Simulation summary

- NaSrAs (F-43m, No. 216): LDA (remark: doubtful) orientationally averaged effective hole mass (harmonic average) 1.116 m_e
- ordered Ga0.5Al1.5AsBi (Cm, No. 8): vdW-DF2 atomic volume 30.4 Å³/atom
- LaY2F3At6 (Cm, No. 8): r2SCAN+D3(BJ) orientationally averaged effective hole mass (harmonic average) 0.500 m_e, largest normal-mode wavenumber at the simulation cell's Brillouin-zone center 272.8 cm-1, ΔH_mix relative to LaFAt2 (R3m) and YFAt2 (R3m) 5.059 meV/atom
- ZnHfN2 (P3m1, No. 156), under uniaxial strain of +3% in the [0001] direction: rev-vdW-DF2 elastic strain energy 10.75 meV/atom, uniaxial stress (tension positive) 9.605 GPa
- TiLiB (Cmcm, No. 63): PET-OMAD-S (machine-learned potential) lowest q = 0 optical phonon frequency ν_opt (minus sign if imaginary) 221.1 cm-1
- PtN2 (Pa-3, No. 205), +1.6% biaxial strain parallel to (001): PBEsol theoretical direct gap E_g,dir 1.431 eV
- HfRuRh2B (P4/mmm): HSE06 (remark: doubtful: it includes the strain energy of another functional's geometry) formation enthalpy -0.87 eV atom⁻¹
- NaBrCl2 (R-3m, No. 166): PET-MAD-S 1.6 (machine-learned potential) (remark: doubtful: it relaxed to a cell whose proportions differ from the given one's by over 8%; without LO-TO splitting) highest optical phonon frequency at Γ 276 cm-1
- CaInF6 (Fm-3m): r2SCAN atomic volume 20.0 Å³/atom
- MnGaSi (I4/mmm, No. 139), +1% biaxial strain parallel to (001): PBEsol average DOS within approximately ±0.2 eV of the Fermi level 0.638 states/eV per atom, elastic strain energy 2.308 meV/atom, mean in-plane stress (negative in compression) 2.906 GPa
- CoCuSn2 (P-3m1): TM atomic volume 17.2 Å³/atom
- HfNbF6 (Fm-3m, No. 225): PBEsol (remark: doubtful: a missing or small moment may come from starting with too little spin, or none) average DOS within approximately ±0.2 eV of the Fermi level 1.223 states/eV per atom
- CaHfN2 (P4/nmm): r2SCAN+SOC (remark: doubtful) CBM effective mass 0.37 m_e
- YFe2Ga2C (P4/mmm, No. 123), +3% biaxial strain parallel to (001): SOGGA atomic volume 13.6 Å³/atom
- MgAg2SnS4 (I-4, No. 82): r2SCAN CBM effective mass 0.20 m_e
- AgCd2InO4 (I-42m, No. 121): LDA single-crystal elastic constant C44 6.76 GPa, Poisson's ratio (Voigt–Reuss–Hill average) 0.481
- NbIrZn (P-6m2, No. 187): PBEsol+DMFT max. long-lived d moment (PM state) 0.116 Bohr magnetons, instantaneous d-shell moment (maximum over sites) 1.753 Bohr magnetons, quasiparticle mass enhancement 1.071
- Pd2Si (R-3m, No. 166): HSE06 (remark: doubtful: it includes the strain energy of another functional's geometry) E − E(P-62m) 113.0 meV/atom
- ordered Cd0.8Hg0.2Se (R3m, No. 160), pressurized to 8 GPa: r2SCAN atomic volume 25.7 Å³/atom
- 1T-NbTe2 (P-3m1): rVV10 atomic volume 28.0 Å³/atom [experiment: NbTe2 (C2/m): volume = 26.20 Å³/atom (diffraction)]
- Sr2AgSn3 (Cm, No. 8): vdW-DF-cx (remark: doubtful: it includes the strain energy of another functional's geometry) formation enthalpy -0.56 eV atom⁻¹
- PdCuPO (P4/nmm, No. 129): r2SCAN density 5.836 g/cm3, avg. NN distance r_NN 2.166 Å, a-axis lattice constant 3.880 Å, unit cell dimension c 8.200 Å, mean P-site bond distance (CN = 5) 2.362 Å
- MoIrZn (P4mm, No. 99): PET-OMAD-S (machine-learned potential) formation enthalpy -0.18 eV atom⁻¹
- B2 NiAl (Pm-3m, No. 221), uniaxial [110] strain of +2%, laterally clamped: HSE06 (remark: without LO-TO splitting) highest optical phonon frequency at Γ 293 cm-1